* wurtzite-stannite Cu<sub>2</sub>CdSiS<sub>4</sub>: HSE06 volume 19.5 Å3/atom; vs measured: volume = 19.24 Å³/atom (diffraction)